RhCuAl2 [P4/mmm] by DFT (PBEsol) → lattice parameter a 2.962 angstrom, lattice parameter c 5.941 angstrom, crystallographic density D_x 7.021 g/cm3, mean nearest-neighbor separation 2.566 angstrom
YScGaN3 [P3m1], (0001)-plane biaxial strain: -1.5% by DFT (PBEsol) → lattice parameter a 3.182 angstrom, lattice parameter c 7.746 angstrom, crystallographic density D_x 6.003 g/cm3, mean nearest-neighbor separation 2.219 angstrom, distance from gallium to the closest atom in its first coordination shell 2.163 angstrom, d_max from Ga to its first coordination shell 2.193 angstrom
2H-SnS2, (0001)-plane biaxial strain: -0.5% by PBE+D3(BJ) → lattice parameter a 3.650 angstrom, lattice parameter c 5.823 angstrom, crystallographic density D_x 4.520 g/cm3, mean nearest-neighbor separation 2.578 angstrom, distance from tin to the closest atom in its first coordination shell 2.578 angstrom, d_max from Sn to its first coordination shell 2.578 angstrom [measured: unstrained SnS2 (CdI2 type (C6), P-3m1): a = 3.645 Å; unstrained SnS2 (P-3m1): density 4.5 g/cm³ (288 to 298 K)]
half-Heusler ScAuSn [F-43m], at 1.5 GPa by DFT (PBEsol) → lattice parameter a 6.390 angstrom, crystallographic density D_x 9.181 g/cm3, mean nearest-neighbor separation 2.767 angstrom, distance from gold to the closest atom in its first coordination shell 2.767 angstrom, d_max from Au to its first coordination shell 2.767 angstrom, volume change -1.399 % [measured: ScAuSn (MgAgAs type, F-43m) at ambient pressure: a = 6.419 Å]
GaAs, (111)-plane biaxial strain: -3% by DFT (PBEsol) → lattice parameter a 5.579 angstrom, crystallographic density D_x 5.542 g/cm3, mean nearest-neighbor separation 2.407 angstrom, distance from gallium to the closest atom in its first coordination shell 2.407 angstrom, d_max from Ga to its first coordination shell 2.444 angstrom [measured: GaAs (F-43m): a = 5.65 Å (unstrained); unstrained GaAs (F-43m): density 5.34 g/cm³ (single crystal)]
In2PSb [R-3m] by DFT (PBEsol) → lattice parameter a 3.937 angstrom, lattice parameter c 21.27 angstrom, crystallographic density D_x 6.671 g/cm3, mean nearest-neighbor separation 2.809 angstrom
In2GaP2As [I-4m2] by DFT (PBEsol) → lattice parameter a 4.090 angstrom, lattice parameter c 17.50 angstrom, crystallographic density D_x 4.948 g/cm3, mean nearest-neighbor separation 2.483 angstrom
LaHg2 [P6/mmm] by r2SCAN meta-GGA → lattice parameter a 5.015 angstrom, lattice parameter c 3.680 angstrom, crystallographic density D_x 11.19 g/cm3, mean nearest-neighbor separation 3.074 angstrom [measured: a = 4.958, c = 3.64 Å (diffraction)]
ZrSiC2 [P3m1], +2.4% strain applied along the [11-20] axis by r2SCAN meta-GGA → lattice parameter a 3.389 angstrom, lattice parameter c 5.352 angstrom, crystallographic density D_x 4.410 g/cm3, mean nearest-neighbor separation 1.949 angstrom, distance from silicon to the closest atom in its first coordination shell 1.848 angstrom, d_max from Si to its first coordination shell 2.048 angstrom
white tin (Sn), at p = 2 GPa by DFT (PBEsol) → lattice parameter a 5.764 angstrom, lattice parameter c 3.130 angstrom, crystallographic density D_x 7.582 g/cm3, mean nearest-neighbor separation 2.986 angstrom, distance from tin to the closest atom in its first coordination shell 2.986 angstrom, d_max from Sn to its first coordination shell 3.130 angstrom [measured: Sn (white, I41/amd) at ambient pressure: density 7298 kg/m³, or 7.298 g/cm³ (293 K); Sn (β, I41/amd) at ambient pressure: a = 5.83 Å]
rutile ZnF2 by DFT (PBEsol) → lattice parameter a 4.719 angstrom, lattice parameter c 3.129 angstrom, crystallographic density D_x 4.928 g/cm3, mean nearest-neighbor separation 2.028 angstrom, distance from fluorine to the closest atom in its first coordination shell 2.028 angstrom, d_max from F to its first coordination shell 2.040 angstrom [measured: a = 4.7, c = 3.13 Å (rutile), density 4.9 g/cm³ (tetragonal)]
rhombohedral AlF3, at p = 2.5 GPa by DFT (PBEsol) → lattice parameter a 4.784 angstrom, lattice parameter c 12.57 angstrom, crystallographic density D_x 3.358 g/cm3, mean nearest-neighbor separation 1.812 angstrom, distance from aluminum to the closest atom in its first coordination shell 1.812 angstrom, d_max from Al to its first coordination shell 1.812 angstrom [measured: AlF3 (R-3c) at ambient pressure: a = 4.931, c = 12.446 Å (powder X-ray diffraction); AlF3 (trigonal, R-3c) at ambient pressure: density 3.1 g/cm³]
Pt7Cu [Fm-3m] by DFT (PBEsol) → lattice parameter a 7.763 angstrom, crystallographic density D_x 20.29 g/cm3, mean nearest-neighbor separation 2.745 angstrom [measured: a = 7.789 Å (kitagohaite, Ca7Ge type, powder XRD), density 19.958 g/cm³ (kitagohaite, Ca7Ge type, calculated from X-ray cell)]
B3N2P [I-4m2] by DFT (PBEsol) → lattice parameter a 2.773 angstrom, lattice parameter c 11.86 angstrom, crystallographic density D_x 3.329 g/cm3, mean nearest-neighbor separation 1.670 angstrom, distance from nitrogen to the closest atom in its first coordination shell 1.630 angstrom, d_max from N to its first coordination shell 1.632 angstrom
NaCl-type KBr by DFT (PBEsol) → lattice parameter a 6.556 angstrom, crystallographic density D_x 2.805 g/cm3, mean nearest-neighbor separation 3.278 angstrom, average bond length from Br to its 6 closest atoms 3.278 angstrom [measured: a = 6.59 Å (298 K), density 2.75 g/cm³ (NaCl type, 293 K, X-ray)]
CdTe, at p = 1 GPa by DFT (PBEsol) → lattice parameter a 6.443 angstrom, crystallographic density D_x 5.959 g/cm3, mean nearest-neighbor separation 2.790 angstrom, distance from cadmium to the closest atom in its first coordination shell 2.790 angstrom, d_max from Cd to its first coordination shell 2.790 angstrom, volume change -2.243 % [measured: CdTe (F-43m) at ambient pressure: density 5.86 g/cm³ (300 K); CdTe (zincblende, F-43m) at ambient pressure: a = 6.481 Å (298 K)]
cubic SrF2 [Fm-3m] by DFT (PBEsol) → lattice parameter a 5.751 angstrom, crystallographic density D_x 4.387 g/cm3, mean nearest-neighbor separation 2.490 angstrom, distance from fluorine to the closest atom in its first coordination shell 2.490 angstrom, d_max from F to its first coordination shell 2.490 angstrom [measured: a = 5.79 Å (fluorite), density 4.24 g/cm³ (293 K)]
delafossite ScCuO2 [R-3m], at p = 5 GPa by DFT (PBEsol) → lattice parameter a 3.160 angstrom, lattice parameter c 16.92 angstrom, crystallographic density D_x 4.783 g/cm3, mean nearest-neighbor separation 1.875 angstrom, distance from copper to the closest atom in its first coordination shell 1.804 angstrom, d_max from Cu to its first coordination shell 1.804 angstrom [measured: ScCuO2 (3-layer polytype, R-3m) at ambient pressure: a = 3.216, c = 17.089 Å (diffraction)]
NbFeSb half-Heusler by DFT (PBEsol) → lattice parameter a 5.889 angstrom, crystallographic density D_x 8.799 g/cm3, mean nearest-neighbor separation 2.550 angstrom [measured: a = 5.956 Å (300 K, powder XRD)]
TiAl3-type NbGa3, (001)-plane biaxial strain: +0.75% by DFT (PBEsol) → lattice parameter a 3.802 angstrom, lattice parameter c 8.650 angstrom, crystallographic density D_x 8.025 g/cm3, mean nearest-neighbor separation 2.688 angstrom, distance from niobium to the closest atom in its first coordination shell 2.688 angstrom, d_max from Nb to its first coordination shell 2.879 angstrom [measured: unstrained NbGa3 (D022, I4/mmm): a = 3.78, c = 8.71 Å]
2H-SiC by DFT (PBEsol) → lattice parameter a 3.075 angstrom, lattice parameter c 5.047 angstrom, crystallographic density D_x 3.221 g/cm3, mean nearest-neighbor separation 1.883 angstrom, distance from silicon to the closest atom in its first coordination shell 1.883 angstrom, d_max from Si to its first coordination shell 1.897 angstrom [measured: a = 3.08 Å (2H, approximate value), density 3.2 g/cm³ (2H wurtzite, single crystal, X-ray density, X-ray diffraction)]
NiCu3 [Pmmm] by DFT (PBEsol) → lattice parameter a 2.509 angstrom, length of lattice vector b 3.502 angstrom, lattice parameter c 5.019 angstrom, crystallographic density D_x 9.390 g/cm3, mean nearest-neighbor separation 2.484 angstrom
BeSO4 [I-4] by DFT (PBEsol) → lattice parameter a 4.520 angstrom, lattice parameter c 6.929 angstrom, crystallographic density D_x 2.465 g/cm3, mean nearest-neighbor separation 1.505 angstrom [measured: a = 4.493, c = 6.894 Å (tetragonal), density 2.443 g/cm³ (tetragonal)]
antifluorite Rb2S [Fm-3m], at 6 GPa by DFT (PBEsol) → lattice parameter a 7.148 angstrom, crystallographic density D_x 3.692 g/cm3, mean nearest-neighbor separation 3.095 angstrom, distance from sulfur to the closest atom in its first coordination shell 3.095 angstrom, d_max from S to its first coordination shell 3.095 angstrom, volume change -19.12 % [measured: Rb2S (Fm-3m) at ambient pressure: density 2.91 g/cm³ (293 K); Rb2S (antifluorite, Fm-3m) at ambient pressure: a = 7.65 Å]
hcp Re [P6_3/mmc], at p = 10 GPa by DFT (PBEsol) → lattice parameter a 2.729 angstrom, lattice parameter c 4.406 angstrom, crystallographic density D_x 21.76 g/cm3, mean nearest-neighbor separation 2.708 angstrom, distance from rhenium to the closest atom in its first coordination shell 2.708 angstrom, d_max from Re to its first coordination shell 2.729 angstrom [measured: Re (P63/mmc) at ambient pressure: a = 2.76, c = 4.458 Å (293 K), density 20.8 g/cm³ (298 K)]
Zn2SeTe [P-4m2], +1% strain applied along the [001] axis by DFT (PBEsol) → lattice parameter a 4.132 angstrom, lattice parameter c 5.900 angstrom, crystallographic density D_x 5.562 g/cm3, mean nearest-neighbor separation 2.509 angstrom, distance from selenium to the closest atom in its first coordination shell 2.478 angstrom, d_max from Se to its first coordination shell 2.478 angstrom
LiBaF3 [Pm-3m] by DFT (PBEsol) → lattice parameter a 3.955 angstrom, crystallographic density D_x 5.403 g/cm3, mean nearest-neighbor separation 2.141 angstrom, distance from fluorine to the closest atom in its first coordination shell 1.977 angstrom, d_max from F to its first coordination shell 1.977 angstrom [measured: a = 3.995 Å, density 5.2 g/cm³]
half-Heusler MgNiSb by DFT (PBEsol) → lattice parameter a 6.013 angstrom, crystallographic density D_x 6.257 g/cm3, mean nearest-neighbor separation 2.604 angstrom [measured: a = 6.048 Å (cubic fluorite-like)]
InGaO3 II, at p = 6 GPa by DFT (PBEsol) → lattice parameter a 3.297 angstrom, lattice parameter c 11.93 angstrom, crystallographic density D_x 6.875 g/cm3, mean nearest-neighbor separation 1.972 angstrom, distance from oxygen to the closest atom in its first coordination shell 1.903 angstrom, d_max from O to its first coordination shell 2.171 angstrom [measured: InGaO3 (P63/mmc) at ambient pressure: a = 3.31, c = 12.039 Å (diffraction)]
YTl [R-3m] by DFT (PBEsol) → lattice parameter a 5.285 angstrom, lattice parameter c 6.475 angstrom, crystallographic density D_x 9.329 g/cm3, mean nearest-neighbor separation 3.236 angstrom, average bond length from Tl to its 8 closest atoms 3.237 angstrom
Nb2W2C3 [I4/mmm] by DFT (PBEsol) → lattice parameter a 4.339 angstrom, lattice parameter c 8.752 angstrom, crystallographic density D_x 11.88 g/cm3, mean nearest-neighbor separation 2.126 angstrom
3R-CuInO2 by DFT (PBEsol) → lattice parameter a 3.299 angstrom, lattice parameter c 17.27 angstrom, crystallographic density D_x 6.436 g/cm3, mean nearest-neighbor separation 1.912 angstrom, distance from indium to the closest atom in its first coordination shell 2.178 angstrom, d_max from In to its first coordination shell 2.178 angstrom [measured: a = 3.292, c = 17.388 Å (delafossite)]